With r2SCAN, we obtain for InAlPBi in R3m (-1.5% biaxial strain in the (0001) plane) (remark: doubtful) an electronic density of states near the Fermi level (within about 0.2 eV) of 0.012 states/eV per atom.
Calculations on ScInAl2N4 in I-4 (+1% biaxial strain in the (001) plane) with PBE yield a theoretical band gap Eg of 2.39 eV.
Calculations on SI2 in P42/mnm with r2SCAN+D3(BJ) yield an elastic stiffness constant C44 of 0.09 GPa.
Calculations on willemite-II silicon nitride (+3% biaxial strain parallel to (111)) with r2SCAN yield a ⟨ε∞⟩ of 4.526. When unstrained Si3N4 (P63/m) is measured, the electronic permittivity is 4.
Calculations on CdInAlO4 in R3m with r2SCAN yield a theoretical band gap Eg of 1.37 eV.
With PBEsol, we obtain for ZnAl2ZrN4 in Pm (at a pressure of 3 GPa) (remark: doubtful) a harmonic mean of the directional hole effective masses of 2.005 m_e.
Calculations on La2YSc3O9 in P3m1 with LDA (remark: doubtful: it includes the strain energy of another functional's geometry) yield a formation energy from the elements of -3.70 eV/atom.
With rSCAN, we obtain for ordered Ga0.75Al0.25P0.75Sb0.25 in Pmm2 (in the Ga3AlAs3Sb lattice) a CBM effective mass of 0.09 m_e.
With PET-OMat-S (machine-learned potential), we obtain for Nb2CN in C2/m (-1.5% biaxial strain in the (001) plane) a cell volume per atom of 11.1 Å³ per atom.
With PBE, we obtain for ordered In0.5Ga0.5AlO3 in Cm (+1.5% biaxial strain parallel to (100)) a lattice parameter a of 12.30 Å, a b of 3.141 Å, a c-axis length of 6.038 Å, a mass density of 4.905 g/cm3, a ⟨dNN⟩ of 1.874 Å and a minimum first-shell distance around O of 1.784 Å.
With PBE, we obtain for tetrataenite (NiFe) a net spin moment of 1.63 μ_B/atom. Experiment gives Fe0.5Ni0.5 (alloy, Fm-3m) a saturation moment per atom of 1.69 μB (experimental value quoted from Swartzendruber et al.).
With PBEsol, we obtain for NiPt in P-6m2 (uniaxial strain ε = +3.6% along [0001]) a mean transverse strain ε_trans of -0.964 %.
Calculations on MgSn3O4 in P4mm with revTPSS yield a CBM effective mass of 0.46 m_e.
Calculations on YScIn2N4 in Fmmm (uniaxial strain ε = -1.5% along [010]) with PBE yield a longest N bond length in the first coordination shell of 2.440 Å and a mean transverse strain ε_trans of 0.441 %.
Calculations on scandium niobate in P-4m2 with PBEsol yield a formation energy from the elements of -3.06 eV/atom.
Calculations on TaZr2C3 in P-6m2 with PBEsol yield a formation energy from the elements of -0.57 eV/atom.